| compound | space group | system | method | remark | result | experiment |
|---|---|---|---|---|---|---|
| HfVSi2O7 | C2 | - | LDA+U | - | maximum site-projected spin moment 2.724 μ_B | - |
| GdRbS2 | R-3m | - | DFT-LDA | - | maximum site-projected spin moment 6.910 μ_B | - |
| CdMn2SnO6 | R3 | - | DFT-LDA | - | maximum site-projected spin moment 4.128 μ_B | - |
| ZnCrP2O7 | P1 | - | PBEsol+SOC | - | maximum site-projected spin moment 3.633 μ_B; maximum absolute site-resolved orbital moment m_orb 0.024 μ_B | - |
| CoFeO3 | R3c | on the lattice of TiFeO3 | MS1 | - | maximum site-projected spin moment 3.976 μ_B | - |
| SrMn2Sb2 | P-3m1 | +2% biaxial strain in the (0001) plane | HSE06 hybrid DFT | not the ground state; doubtful: it relaxed to a cell whose proportions differ from the given one's by over 8% | maximum site-projected spin moment 4.713 μ_B; total energy per atom referenced to zero strain 6.946 meV/atom; mean biaxial stress (tension positive) 1.811 GPa | - |
| Sr2CoZnO2Se2 | P3m1 | uniaxially strained by -1% along [11-20] | LDA+U | not the ground state | maximum site-projected spin moment 2.456 μ_B | - |
| Ba2RuAlO6 | Fm-3m | - | rSCAN | not the ground state | maximum site-projected spin moment 1.905 μ_B | - |
| NaMoTl2F6 | Fm-3m | - | DFT-LDA | - | maximum site-projected spin moment 2.520 μ_B | - |
| NaFeSe3 | R-3 | - | LDA+U | - | maximum site-projected spin moment 3.179 μ_B | - |
| LiFe2IO6 | R3 | same cell size and shape as LiNi2IO6 | DFT-LDA | - | maximum site-projected spin moment 3.280 μ_B | - |
| Cr2O3 | R-3c | - | HSE06 hybrid DFT | not the ground state | maximum site-projected spin moment 2.920 μ_B | ordered moment 2.48 μB (for Cr, by spherical neutron polarimetry) |
| IrWO4 | I41md | - | TPSS | doubtful: a missing or small moment may come from starting with too little spin, or none | maximum site-projected spin moment 0.000 μ_B | - |
| ScVF6 | Fm-3m | - | r²SCAN+SOC | - | maximum site-projected spin moment 1.870 μ_B; maximum absolute site-resolved orbital moment m_orb 0.111 μ_B | - |
| Li3CeBi2 | P-3m1 | +1.5% biaxial strain in the (10-10) plane | HSE06 hybrid DFT | - | maximum site-projected spin moment 0.995 μ_B; total energy per atom referenced to zero strain 1.880 meV/atom; mean biaxial stress (tension positive) 1.282 GPa | - |
| NiCN2 | R-3m | under biaxial strain of -3% in the (0001) plane | DFT-LDA | - | maximum site-projected spin moment 1.057 μ_B | - |